Calculated properties

Formula & Space group & System & Functional & Remark & Result & expt. \\
\hline
SnGeSeTe & #160 & +3% strain along the [0001] axis, no transverse cell relaxation & vdW-DF3-opt1 & - & theoretical smallest direct gap 0.449 eV & - \\
LaWO₄ & #65 & - & DFT (PBEsol) & - & volume 14.2 Å³/atom & - \\
FeRuPtAu5 & Pmm2 & - & SevenNet-0 (machine-learned potential) & doubtful: it relaxed to a cell whose proportions differ from the given one's by over 8% & formation energy 0.20 eV/atom & - \\
YCo₂Mg₃ & #191 & - & r2SCAN meta-GGA & - & volume 19.3 Å³/atom & - \\
BaZrO₃ & #140 & under +6.75% shear between [110] and [001] & DFT (PBEsol) & - & energy relative to the unstrained cell 17.79 meV/atom; shear stress 5.919 GPa & - \\
Ba₃Sr₃Pb₂SbGe₃ & #5 & - & DFT (PBEsol) & - & formation energy -0.65 eV/atom & - \\
H₄MnP₃NS₆ & #146 & - & r2SCAN meta-GGA & - & largest spin moment on one atom 4.425 μB & - \\
Mn₇Co & #166 & - & r2SCAN meta-GGA & - & magnetic moment 3.52 μB/atom & - \\
La₆GePb₂ & #38 & in the unit cell of La₆GeSb₂ & DFT (PBEsol) & - & density of states within about 0.2 eV of the Fermi level 0.908 states/eV per atom & - \\
NaScRuH₆ & #216 & - & WC & - & volume 8.3 Å³/atom & - \\
CaIrO3-type Al₂O₃ & #63 & at a pressure of 6 GPa & LMBJ & - & hole mass (harmonic mean over directions) 1.232 m_e & - \\
LaLuAl₂O₆ & #123 & at a pressure of 3 GPa & PET-OMAD-S (machine-learned potential) & - & volume 10.2 Å³/atom & - \\
Ba₄Zn₆TlSiSn₈ & #121 & - & HSE06 hybrid DFT & - & theoretical band gap 0.00 eV & - \\
BaSbH & #1 & under biaxial strain of +1.5% in the (010) plane & HSE06 hybrid DFT & - & theoretical smallest direct gap 1.022 eV & - \\
KAgC₂N₂ & #166 & uniaxial strain ε = -1% along [1-100] & TASK & doubtful & electron effective mass 1.00 m_e & - \\
Pb2Cd3S3Se2 & R3m & - & DFT (PBEsol) & doubtful & hole mass (harmonic mean over directions) 0.370 m_e & - \\
Cs₂TlPO₄ & #44 & - & WC & - & electron effective mass 0.90 m_e & - \\
CoNi4Ag3 & P4mm & - & DFT (PBEsol) & - & volume 12.8 Å³/atom & - \\
C₆Al₂Cl₁₀N₂S₄ & #2 & at a pressure of 0.5 GPa & r²SCAN+D4 & - & volume 21.2 Å³/atom & C6Al2Cl10N2S4 (P-1) at ambient pressure: volume 22.63 Å³/atom (293 K, diffraction) \\
Sr3V2O8 & R-3m & +1% biaxial strain in the (10-10) plane & DFT-LDA & doubtful & electron effective mass 1.80 m_e & - \\
ZnSe & #186 & uniaxial strain ε = -2.4% along [11-20] & r2SCAN meta-GGA & - & lowest optical phonon at the zone centre (negative if imaginary) 20.86 cm⁻¹ & - \\
MnFeCo₄Ga₂ & #123 & - & DFT-LDA & - & bulk modulus 240 GPa & - \\
CeNbO₄ & #15 & - & HSE06 hybrid DFT & doubtful: it includes the strain energy of another functional's geometry & formation energy -3.35 eV/atom & - \\
AlGa₃Sn₄S₄ & #6 & at a pressure of 4.5 GPa & rVV10 & doubtful: the cells may differ in a second way, such as a distortion that only some of them made, so their differences needn't come from the stated change & density of states within about 0.4 eV of the Fermi level 0.278 states/eV per atom & - \\